GaTe (gallium telluride), atomically thin sheet, uniaxially strained in-plane by +3%, normal to a shortest lattice vector by PW91 -> calculated band gap 1.26 eV
TiSiO4 (titanium orthosilicate) (P-6m2), [11-20] axis strained uniaxially by +1% by B3LYP -> calculated band gap 5.66 eV
O8Rb3Ta (I-42m) by HSE06@PBE -> calculated band gap 5.85 eV
SSeZr (P-3m1), lattice parameters set to SnSSe values by r²SCAN+rVV10 -> calculated band gap 0.94 eV [expt.: SSeZr (P-3m1): band gap 1.46 eV (single crystal, n-type, approximate)]
tetragonal BaTiO3 (P4mm), -0.5% uniaxial strain along [100] by GW (G0W0@PBE) -> calculated band gap 3.32 eV [expt.: unstrained BaTiO3 (tetragonal, P4mm): band gap 3.3 eV]
BaHfO6SrZr (Pmmm), [001], [010] shear strain component = +1.5% by PBE (remark: doubtful: the cells may differ in a second way, such as a distortion that only some of them made, so their differences needn't come from the stated change) -> calculated band gap 3.38 eV
AlCu2GaO4 (P-3m1) by BLYP -> calculated band gap 1.15 eV [expt.: CuAl0.5Ga0.5O2 (alloy, R-3m): band gap 2.84 eV (optical absorption)]
AlN2Ni6Tl (P4/mmm), +2.25% equibiaxial strain in (001) by PBEsol -> calculated band gap 0.00 eV
Ge5Si3 (P3m1), +1.5% biaxial strain in the (0001) plane, other dimensions held by PBE (remark: doubtful: the gap is so narrow that the bands may be crossed or inverted) -> calculated band gap 0.14 eV
LiBF4 (lithium tetrafluoroborate) (P-43m) by GW (G0W0@PBE) -> calculated band gap 13.11 eV
Cu2GaInO4 (P-3m1) by PBE -> calculated band gap 0.37 eV
AlAs2Ga (Cm), [100] axis strained uniaxially by +0.8% by HSE06@PBE -> calculated band gap 1.83 eV
GaN (gallium nitride), +1% equibiaxial strain in (0001) by GW (G0W0@PBE) -> calculated band gap 2.66 eV [expt.: unstrained GaN (wurtzite, P63mc): band gap 3.4 eV (optical)]
Sc2Se2Te, atomically thin sheet by PBE -> calculated band gap 0.56 eV
Ge2SSe (Pmn21), at a pressure of 1.5 GPa by HSE06 -> calculated band gap 1.37 eV [expt.: Ge2SSe (alloy, Pnma) at ambient pressure: band gap 1.28 eV (optical absorption)]
AlAsGa2P2 (P3m1), [1-100] axis strained uniaxially by +1% by r²SCAN+D3(BJ) -> calculated band gap 1.77 eV
Si4TaTi2V (Pmm2), +1% equibiaxial strain in (001) by vdW-DF-cx -> calculated band gap 0.00 eV
Ge2O8SiSn (Immm), -2.4% equibiaxial strain in (010) by PBEsol+D3 -> calculated band gap 2.18 eV
CrSe2 (chromium diselenide), atomically thin sheet, uniaxially strained in-plane by +4%, normal to a shortest lattice vector by LDA (VWN) -> calculated band gap 0.00 eV
CuPd2Sn (P-6m2), lattice parameters set to Au2CuSn values by PBEsol -> calculated band gap 0.00 eV
GaSb (gallium antimonide), [111] axis strained uniaxially by +2% by PBE0 -> calculated band gap 0.79 eV [expt.: unstrained GaSb (zincblende, F-43m): band gap 0.7 eV (300 K)]
Ge3Si2Sn (Cm), Cm ordering, 50% unlike pairs by PBEsol (remark: doubtful: the gap is so narrow that the bands may be crossed or inverted) -> calculated band gap 0.10 eV
NbO6Zr2 (P-3m1), +0.5% equibiaxial strain in (11-20) by PBE -> calculated band gap 0.00 eV
W4S7Te (Cm), +0.8% uniaxial strain along [100] by HSE06@PBE -> calculated band gap 1.32 eV